[GGA-PBEsol] Rb3Hg4Bi2 (space group C2/m): average volume per atom = 37.1 Å³ per atom
[r2SCAN+U+rVV10] K₂Cu(SeO₄)₂·6H₂O Tutton's salt: average volume per atom = 10.7 Å³ per atom; vs measured: volume = 11.05 Å³/atom (85 K, diffraction)
[r2SCAN+rVV10] monoclinic V₃Te₄ (space group C2/m): average volume per atom = 23.9 Å³ per atom; vs measured: volume = 22.29 Å³/atom (diffraction)
[HSE06+D3] tetragonal ZnAg₂SiTe₄ (space group I4̄): average volume per atom = 28.4 Å³ per atom
[r2SCAN+rVV10] CuScSe2 (space group Pnma): average volume per atom = 20.5 Å³ per atom
[r2SCAN+rVV10] GeAs2Te4 (space group R-3m), no spin: average volume per atom = 27.5 Å³ per atom
[r²SCAN] tetragonal Ni₅B₃ (space group I4/mcm): average volume per atom = 8.4 Å³ per atom
[r²SCAN] monoclinic BaMgF₄ (barium magnesium fluoride) (space group C2/c): average volume per atom = 15.6 Å³ per atom; vs measured: BaMgF4 (Cmc21): volume = 14.53 Å³/atom (250 K, diffraction)
[r²SCAN] tetragonal Rh₄Mn (space group I4/m): average volume per atom = 13.7 Å³ per atom
[r²SCAN] tetragonal Au₄Ag₄Pd (space group I4/mmm): average volume per atom = 17.1 Å³ per atom
[r2SCAN+rVV10] tetragonal Ga₂CuAsSe₂ (space group I4̄m2): average volume per atom = 21.9 Å³ per atom
[r²SCAN] tetragonal ordered MgSe₀.₂S₀.₈ (space group I4/mmm): average volume per atom = 18.2 Å³ per atom